According to r²SCAN+rVV10, B2Ga2N3Sb in R3m has an E_form of -0.39 eV per atom.
At the LDA level, intermetallic MnPtNi6 in P4/mmm ((2,2) superlattice) shows an E_form of -0.04 eV per atom.
According to SevenNet-l3i5 (machine-learned potential), barium strontium gold silicide (BaSrAu2Si2) in P-6m2 ((3,3) superlattice) has an E_form of -0.62 eV per atom.
According to PBEsol, AgAsGa3PSe2 in Pmm2 ((3,3) superlattice) has an E_form of -0.36 eV per atom.
At the r²SCAN level, intermetallic Pt10SnPb in Pmma ((2,2) superlattice) shows an E_form of -0.13 eV per atom.
According to MS-B86bl, hafnium ruthenium silicide (HfRuSi) in P-6m2 has an E_form of -0.68 eV per atom.
At the RPA@r²SCAN level, intermetallic Sc2CuAl3 in P3m1 shows an E_form of -0.43 eV per atom.
At the PBEsol level, L12 Pd3Sn in Pm-3m shows an E_form of -0.55 eV per atom.
At the r²SCAN+D3(BJ) level, bismuth selenide iodide (BiSeI) in P6_3mc shows an E_form of -0.60 eV per atom. Measurements on BiSeI (Pnma) find a formation enthalpy of -102.7 kJ/mol (powder, 298 K, EMF of concentration cells).
According to SCAN+rVV10, CoCu2 in Cmcm (remark: doubtful: it includes the strain energy of another functional's geometry) has an E_form of 0.11 eV per atom.
According to LDA, intermetallic Mn2Cu5Ni5 in Pmm2 ((1,1) superlattice) (remark: not the ground state; doubtful: it includes the strain energy of another functional's geometry) has an E_form of 0.14 eV per atom.
According to LDA, cubic lanthanum aluminium oxide has an E_form of -3.73 eV per atom. In the lab, LaAlO3 (perovskite, R-3c) shows a formation enthalpy of -1801.6 kJ/mol, or -3.7345 eV/atom (298 K).
At the PBEsol level, iron cobalt ruthenium germanide (FeCoRuGe) in F-43m ((1,1) superlattice) shows an E_form of -0.14 eV per atom.
At the MACE-MPA-0 (machine-learned potential) level, Heusler AlCo2Nb shows an E_form of -0.41 eV per atom.
At the RPA@r²SCAN level, Al2Cl2SSe in Pm shows an E_form of -1.50 eV per atom.
According to PBEsol, intermetallic Ru2NiAl in Fm-3m has an E_form of -0.15 eV per atom.